Ti3SnS8, bismuth-for-titanium substitution in a sheet, 1 of 9 replaced by r²SCAN -> a-axis lattice constant 7.103 Å, thickness d from the bottommost to the topmost atom 3.018 Å, doped-site bond distance d_avg, averaged over the 6 nearest neighbours 2.726 Å, per-atom area change ΔA/A0 2.070 %
GeSi3C3Sn (P3m1), Sb substituting for Ge, 1 in 4 by r²SCAN -> a-axis lattice constant 3.336 Å, cell length c 11.72 Å, doped-site bond distance d_avg, averaged over the 4 nearest neighbours 2.660 Å, relative variation of the volume per atom 0.215 %
Ba5Al5Pb (P-6m2) by r²SCAN (remark: doubtful: the k-mesh, or the interpolation on it, may be too coarse) -> a-axis lattice constant 6.105 Å, cell length c 11.18 Å; vs lab value: a = 6.069, c = 11.12 Å (diffraction)
AgCu2 (P-3m1) by r²SCAN -> a-axis lattice constant 2.708 Å, cell length c 6.432 Å, density ρ 9.550 g/cm³, mean nearest-neighbor separation 2.570 Å, minimum atomic pair distance r_min 2.500 Å
PdTeSe (C2/m) by PBE -> a-axis lattice constant 12.00 Å, b-axis length 3.953 Å, cell length c 6.862 Å, density ρ 7.606 g/cm³, mean nearest-neighbor separation 2.609 Å, interaxial angle β in the conventional cell 122.9 °
GeSi5C6 (P3m1) by PBEsol -> a-axis lattice constant 3.104 Å, cell length c 15.25 Å
In5AlN6 (P3m1), C substituting for N (site 6 of 6), 1 in 18 by PBEsol -> a-axis lattice constant 3.461 Å, cell length c 17.00 Å, doped-site bond distance d_avg, averaged over the 4 nearest neighbours 2.148 Å, relative variation of the volume per atom 0.373 %
PbSiC2 (P3m1), aluminum-for-silicon substitution (site 3 of 3), 1 of 12 replaced by PBEsol -> a-axis lattice constant 3.387 Å, cell length c 16.93 Å, doped-site bond distance d_avg, averaged over the 4 nearest neighbours 2.074 Å, relative variation of the volume per atom 0.178 %
4H-ZnS (P6_3mc), indium-for-zinc substitution (site 1 of 2), doped with 6.25% indium by PBEsol -> a-axis lattice constant 3.816 Å, cell length c 12.56 Å, doped-site bond distance d_avg, averaged over the 4 nearest neighbours 2.566 Å, relative variation of the volume per atom 2.892 %
B20-type MnGe by PBE -> a-axis lattice constant 4.759 Å, density ρ 7.862 g/cm³, mean nearest-neighbor separation 2.420 Å, minimum atomic pair distance r_min 2.420 Å; vs lab value: a = 4.797 Å (cubic B20 (FeSi type), single crystal X-ray diffraction)
Ca4GeN4 (P2_1/c) by PBEsol -> a-axis lattice constant 9.174 Å, b-axis length 5.993 Å, cell length c 11.04 Å, interaxial angle β in the conventional cell 116.3 °; vs lab value: a = 9.282, b = 6.043, c = 11.161 Å (on the paper's own axes)
CdZn2O3 (P3m1) by PBE -> a-axis lattice constant 3.368 Å, cell length c 8.444 Å
CdNiCl4 (C2/m) by rVV10 -> a-axis lattice constant 11.53 Å, b-axis length 3.669 Å, cell length c 6.492 Å, density ρ 3.860 g/cm³, mean nearest-neighbor separation 2.480 Å, interaxial angle β in the conventional cell 101.4 °
GeSi2 (P-3m1), biaxial ε∥ = +1% in (0001) ∥ {111}_cubic by PBEsol -> a-axis lattice constant 3.934 Å, cell length c 9.513 Å
YZnGaO4 (R3m), Al substituting for Zn, 1 in 4 by PBEsol -> a-axis lattice constant 3.454 Å, cell length c 24.89 Å, doped-site bond distance d_avg, averaged over the 4 nearest neighbours 1.848 Å, relative variation of the volume per atom -0.101 %
B2Te5 (I4/m) by PBE -> a-axis lattice constant 7.988 Å, cell length c 6.162 Å
SiPb (P6_3mc) by PBE -> a-axis lattice constant 4.430 Å, cell length c 7.268 Å
TiSn3Se8 (P-3m1) by PBE+D3(BJ) -> a-axis lattice constant 3.761 Å, cell length c 23.83 Å
wurtzite AlSb (P6_3mc), germanium-for-aluminum substitution, doped with 25% germanium by PBE -> a-axis lattice constant 4.477 Å, cell length c 7.101 Å, doped-site bond distance d_avg, averaged over the 4 nearest neighbours 2.713 Å, relative variation of the volume per atom 1.885 %
YNi2 (Fd-3m), silver-for-nickel substitution, 1 of 16 replaced by PBE -> a-axis lattice constant 7.248 Å, doped-site bond distance d_avg, averaged over the 6 nearest neighbours 2.636 Å, relative variation of the volume per atom 2.509 %
NbSiC2 (P3m1), nitrogen-for-carbon substitution (next to 3 Nb and 1 Si), doped with 6.25% nitrogen by r²SCAN -> a-axis lattice constant 3.210 Å, cell length c 10.94 Å, doped-site bond distance d_avg, averaged over the 4 nearest neighbours 2.006 Å, relative variation of the volume per atom -0.740 %
Zn3SeTe2 (I-4m2) by PBEsol -> a-axis lattice constant 4.202 Å, cell length c 17.70 Å
ε-Ag3Sn (Pmmn) by r²SCAN -> a-axis lattice constant 4.844 Å, b-axis length 6.006 Å, cell length c 5.182 Å, density ρ 9.743 g/cm³, mean nearest-neighbor separation 2.954 Å, minimum atomic pair distance r_min 2.949 Å; vs lab value: a = 2.99, c = 4.81 Å (on the paper's own axes), density 9.93 g/cm³ (Cu3Ti type (oP8))
WSeTe (P-6m2), arsenic-for-selenium substitution, 1 of 8 replaced by rev-vdW-DF2 -> a-axis lattice constant 3.426 Å, cell length c 13.40 Å, doped-site bond distance d_avg, averaged over the 3 nearest neighbours 2.559 Å, relative variation of the volume per atom -0.917 %